Calculated properties

Crystal  Symmetry  System  Theory  Result  experiment
monoclinic Li2MgNa2Te4Zn  Cm  +1.2% axial strain in the [010] direction  DFT-HSE06  effective mass of electrons 0.19 mₑ  -
monoclinic C13H10N4O5  C2  -  r2SCAN+D3(BJ)-ATM  volume per atom 9.6 Å^3/atom  volume 9.89 Å³/atom (120 K, diffraction)